Ca3Si2O6(OH)2·2H2O (Cc): calculated and measured properties

Density: measured: 2.62 g/cm³ (afwillite, given as specific gravity); 2.643 g/cm³ (afwillite, calculated from X-ray cell); 2.63 g/cm³ (afwillite) | calculated: r2SCAN+rVV10 2.7 g/cm³; DFT-r2SCAN 2.67 g/cm³
Volume: measured: 10.23 Å³/atom (diffraction) | calculated: r2SCAN+rVV10 10.02 Å³/atom; DFT-r2SCAN 10.15 Å³/atom